MoP (space group P63/mmc), (10-10) surface, 5.5 Å film / revPBE / calculated electronic band gap: 0.00 eV; vs expt.: bulk MoP (P-6m2): band gap = 0 eV (a metal, no gap)
ordered Al$_{0.25}$In$_{0.75}$Se (space group P1) / rVV10 / calculated smallest valence-to-conduction band gap at the same k-point: 1.183 eV
ordered Mg$_{0.5}$Zn$_{0.5}$Se (space group P3m1), neutral $\mathrm{Vac_{Se}}$ (next to 3 Mg and 1 Zn), 36-atom simulation cell, with respect to the elemental phases / SevenNet-0 (machine-learned potential) / E$_{f}$: 3.95 eV
ordered GaP$_{0.5}$As$_{0.25}$Sb$_{0.25}$(010) surface (space group Cm), d$_{slab}$ = 10.0 Å / DFT-LDA / electron affinity χ: 4.41 eV